First-principles data

HSE06 hybrid DFT predicts that As1 B2 Sb1 (space group P-4m2) has a calculated energy band gap of 1.4 eV.
SevenNet-l3i5 (machine-learned potential) predicts that AuCu3-type YPt3 has a volume per atom of 18 Å³/atom. Experiment gives it a volume of 16.93 Å³/atom (diffraction).
revPBE gives α-hafnium (remark: without LO-TO splitting) a highest optical phonon frequency at Γ of 102 cm-1.
r2SCAN meta-GGA predicts that hexagonal close-packed osmium has a volume per atom of 14 Å³/atom. Experiment gives it a volume of 13.98 Å³/atom (diffraction).